{"compound": "Ge4S2SeTe", "system": "neutral germanium-on-tellurium antisite defect in a sheet, 32-atom cell", "method": "r2SCAN+rVV10", "vacuum work function [eV]": 4.49}
{"compound": "Al3Ni", "space_group": "Cmmm", "method": "r2SCAN", "N(E) within ~0.4 eV of EF [states/eV per atom]": 0.382}
{"compound": "beta-GaSe", "space_group": "P63/mmc", "system": "sheet, 2 layers", "method": "r2SCAN+D3(BJ)", "remark": "doubtful", "electron band mass [m_e]": 0.16}
{"compound": "norsethite BaC2MgO6", "space_group": "R-3m", "system": "(11-20)-oriented surface, 5.0 Å film", "method": "HSE06@PBE", "calculated minimum direct energy gap [eV]": 5.761}
{"compound": "ClNa", "space_group": "I4/mmm", "method": "PET-OMat-S (machine-learned potential)", "average volume per atom [A^3/atom]": 23.1, "measured": "ClNa (Fm-3m): volume = 21.99 Å³/atom (293 K, diffraction)"}
{"compound": "O3PdSr2", "system": "(001)-oriented film, about 13 Å thick, with Pb for the outermost Sr", "method": "optB88-vdW", "vacuum work function [eV]": 3.72}
{"compound": "PbS2Sn", "space_group": "Pmc21", "system": "(110)-oriented surface, 14.8 Å film", "method": "LDA", "remark": "doubtful: it includes the strain energy of another functional's geometry", "surface energy per unit area [J/m²]": 0.35}
{"compound": "HgK2O2", "space_group": "I4/mmm", "system": "(110)-oriented surface, 8.3 Å film", "method": "PBE", "remark": "doubtful: it includes the strain energy of another functional's geometry", "surface energy per unit area [J/m²]": 0.14}
{"compound": "MgZnO2", "space_group": "R-3m", "system": "(11-20) surface, 4.5 Å film", "method": "PBEsol", "remark": "doubtful: the gap is so narrow that the bands may be crossed or inverted", "calculated band gap [eV]": 0.02, "measured": "Mg0.5Zn0.5O (alloy): band gap = 4.5 eV (film)"}
{"compound": "C4Nb3Zr", "space_group": "R-3m", "system": "hafnium replacing niobium (site 2 of 2), 1 in 12", "method": "WC", "remark": "doubtful: it includes the strain energy of another functional's geometry", "ΔE_sub [eV]": -0.92}
{"compound": "MoNb2S10W2", "system": "selenium replacing sulfur (site 4 of 5) in a sheet, 1 in 20", "method": "HSE06", "remark": "doubtful: this k-mesh is coarse for a metal", "vacuum work function [eV]": 5.93}
{"compound": "clinopyroxene MgGeO3", "space_group": "C2/c", "system": "(001) surface, 7.6 Å film", "method": "PBE0@PBE", "E_vac − E_CBM [eV]": 3.89}
{"compound": "AlO3Y", "space_group": "P3m1", "system": "(11-20)-oriented surface, 8.3 Å film", "method": "LDA", "mean nearest-neighbor separation [angstrom]": 1.866, "height difference between the highest and lowest nuclei in the film [angstrom]": 7.384, "shortest interatomic contact [angstrom]": 1.733}
{"compound": "Al2PAs", "space_group": "R3m", "system": "(11-20) surface, 11.8 Å film", "method": "r2SCAN", "E_vac − E_CBM [eV]": 4.39}
{"compound": "K2NbO6Ta", "space_group": "Imm2", "method": "r2SCAN", "average volume per atom [A^3/atom]": 12.8}
{"compound": "PbSSeSn", "space_group": "R3m", "method": "PBEsol", "average volume per atom [A^3/atom]": 26.0}
{"compound": "MgS3SeZn3", "space_group": "Pm", "method": "r2SCAN", "formation energy [eV atom⁻¹]": -1.10}
{"compound": "AlBP2", "space_group": "P3m1", "system": "silicon replacing boron (site 3 of 3), 1 in 9", "method": "PBEsol", "ΔE_sub [eV]": 0.06}
{"compound": "Cd2HgMg2Se4Te", "space_group": "C2", "method": "vdW-DF-cx", "calculated band gap [eV]": 1.07}
{"compound": "GeSiW", "space_group": "C2/m", "system": "(001)-oriented surface, 18.3 Å film", "method": "PBE", "vacuum work function [eV]": 4.81}
{"compound": "CdSSeZn", "space_group": "P3m1", "system": "(11-20)-oriented surface, 6.1 Å film", "method": "PBE0@PBE", "calculated minimum direct energy gap [eV]": 3.810, "measured": "Cd0.5Zn0.5S0.5Se0.5 (wurtzite, P63mc): band gap = 2.43 eV (film, 300 K, optical transmission)"}
{"compound": "Al4Ni3", "space_group": "C2/m", "system": "(001)-oriented surface, 9.1 Å film", "method": "r2SCAN", "remark": "doubtful", "N(E) within ~0.2 eV of EF [states/eV per atom]": 0.534}
{"compound": "As4In8P3Sb", "space_group": "R3m", "method": "PET-OMAD-S (machine-learned potential)", "compression modulus [GPa]": 55}
{"compound": "chalcopyrite CuGaSe2", "space_group": "I-42d", "system": "(110) surface, 5.9 Å film", "method": "PBEsol", "surface energy per unit area [J/m²]": 0.40}